First-principles data

Lu2GaAlS5O (Cm, monoclinic); DFT-PBEsol; volume 19 Å³ per atom
CdTaSbO6 (F-43m); DFT-PBE; volume 14 Å³ per atom
Pb2HfTiO6 (Imm2, orthorhombic); DFT-PBEsol; volume 13 Å³ per atom
zinc germanium nitride (ZnGeN2) (P3m1, trigonal), under uniaxial strain of +1.6% in the [11-20] direction; PET-OMAD-S (machine-learned potential); volume 12 Å³ per atom; vs measured: unstrained ZnGeN2 (Pna21): volume 11.40 Å³/atom (diffraction)
rock-salt KBr (Fm-3m), at 2 GPa; DFT (r2SCAN); volume 33 Å³ per atom; vs measured: KBr (Fm-3m) at ambient pressure: volume 35.94 Å³/atom (diffraction)
Li2TaNbO6 (R3, rhombohedral), under uniaxial strain of +4.5% in the [1-100] direction; PET-OMAD-S+D3(BJ) (machine-learned potential); volume 10 Å³ per atom
Sc2Ge2Se5 (P-3m1, trigonal); DFT (LDA); volume 22 Å³ per atom
Al2Cu (P-3m1, trigonal), under uniaxial strain of +1.5% in the [1-100] direction; EAM (force field) (remark: doubtful: it relaxed to a cell whose proportions differ from the given one's by over 8%); volume 14 Å³ per atom; vs measured: unstrained Al2Cu (I4/mcm): volume 14.96 Å³/atom (diffraction)
sinoite (disilicon dinitride oxide); DFT-PBE; volume 12 Å³ per atom; vs measured: volume 11.76 Å³/atom (diffraction)
InAlP2 (P3m1), +0.5% biaxial strain in the (0001) plane; CHGNet 0.3.0+D3(BJ) (machine-learned potential); volume 22 Å³ per atom
Be3Cd4SeTe6 (Cm, monoclinic); DFT-PBEsol; volume 28 Å³ per atom
ZnCr2Se4 (Fd-3m); DFT-PBE; volume 21 Å³ per atom